Simulation summary

| compound | space group | system | functional | remark | result | experiment |
|---|---|---|---|---|---|---|
| BiMoTi₄ | C2/m, monoclinic | - | DFT (PBEsol) | - | density of states within about 0.2 eV of the Fermi level 0.697 states/eV per atom | - |
| Zr₂Hf₃S₅Se₅ | Cm, monoclinic | - | PET-OMAD-S+D3(BJ) (machine-learned potential) | without LO-TO splitting | top optical phonon 322 cm⁻¹ | - |
| CuBa₂F₆ | Cmce, orthorhombic | - | DFT (r2SCAN) | - | lattice constant a 15.79 Å; lattice constant b 5.830 Å; lattice constant c 5.925 Å | a = 15.792, b = 5.915, c = 5.814 Å (diffraction, on the paper's own axes) |
| Cs2BiF6 | Fm-3m | - | PET-MAD-S 1.6 (machine-learned potential) | - | volume 22.5 Å³ per atom | - |
| Ni₂Y₅Te | Fmmm, orthorhombic | neutral interstitial O, 32 atoms/cell | OFR2 | - | density of states within about 0.4 eV of the Fermi level 0.909 states/eV per atom | - |
| La4Cu4O4SSe3 | P4mm | Gd substituting for La (site 3 of 3), 1 in 8 | DFT (PBEsol) | - | lattice constant a 5.637 Å; lattice constant c 8.551 Å; mean distance from the doped site to its 4 nearest neighbours 2.248 Å; change in volume per atom -0.885 % | - |
| PdIrHfSc(110) surface | F4̄3m, cubic | 4.6 Å thick film | r²SCAN+SOC | doubtful: it includes the strain energy of another functional's geometry | surface energy 1.50 J/m² | - |
| Cs2CeCl6 | Fm-3m | (111) surface, 18.3 Å film | hybrid DFT (HSE06) | - | electron affinity 4.44 eV | - |
| Nb₂Ti₂CN₃(010) surface | C2/m, monoclinic | 4.6 Å thick film | hybrid DFT (HSE06) | - | work function 3.47 eV | - |
| ZnNiFe₂N | P4/mmm, tetragonal | Mn dopant on a Ni site, 25% Mn doping | hybrid DFT (HSE06) | - | net spin moment of the cell 25.8 μB; largest spin moment on one atom 3.716 μB | - |
| Co₇Ti₅(101̄0) surface | P3̄m1, trigonal | 8.2 Å thick film | DFT (r2SCAN) | doubtful | surface energy 2.48 J/m² | - |
| U2Rh2In | P4/mbm | - | hybrid DFT (HSE06) | - | calculated band gap 0.00 eV | band gap 0 eV (a metal, no gap) |
| Lu₃Sb₃TeO₁₂ | P1, triclinic | - | r²SCAN+D3(BJ) | - | energy of formation -2.39 eV per atom | - |
| RhLaGe₂(001) surface | Cmcm, orthorhombic | 8.7 Å thick film | DFT (r2SCAN) | - | mean distance to the nearest neighbour 2.653 Å; distance between the film's outermost nuclei 6.694 Å; shortest distance between two atoms 2.451 Å | - |
| SnInCo₂La₁₀ | I4/mmm, tetragonal | - | SG4 | - | density of states within about 0.4 eV of the Fermi level 1.169 states/eV per atom | - |
| SnRuMn₂(110) surface | F4̄3m, cubic | 8.6 Å thick film | PET-OMat-S (machine-learned potential) | - | surface energy 1.37 J/m² | - |
| MgZn2-type Mg₂Ba | - | neutral Mg vacancy (6-fold site), 36-atom supercell, Ba-rich conditions | hybrid DFT (HSE06) | doubtful: it includes the strain energy of another functional's geometry | defect formation energy 0.94 eV | - |
| Nb2IrSi2 | P4/mbm | (100) surface, 6.1 Å film | DFT (r2SCAN) | - | surface energy 2.39 J/m² | - |
| PtCoGe | P3m1 | (11-20) surface, 8.1 Å film | hybrid DFT (HSE06) | doubtful | work function 4.95 eV | - |
| ordered BaS₀.₂Se₀.₈ | Immm, orthorhombic | - | DFT (PBEsol) | - | energy of formation -2.09 eV per atom | - |
| Ti₄CP₂N(112̄0) surface | P3̄m1, trigonal | 7.8 Å thick film | vdW-DF3-opt2 | - | density of states within about 0.2 eV of the Fermi level 0.475 states/eV per atom | - |
| AuPtW | P4/nmm, tetragonal | - | PET-OMat-S (machine-learned potential) | - | volume 16.5 Å³ per atom | - |
| PdMgSr(100) surface | Pnma, orthorhombic | 7.5 Å thick film | hybrid DFT (HSE06) | - | density of states within about 0.2 eV of the Fermi level 0.362 states/eV per atom | - |
| Sn₂In₂RuMn | P42₁2, tetragonal | - | DFT (PBEsol) | - | volume 19.4 Å³ per atom | - |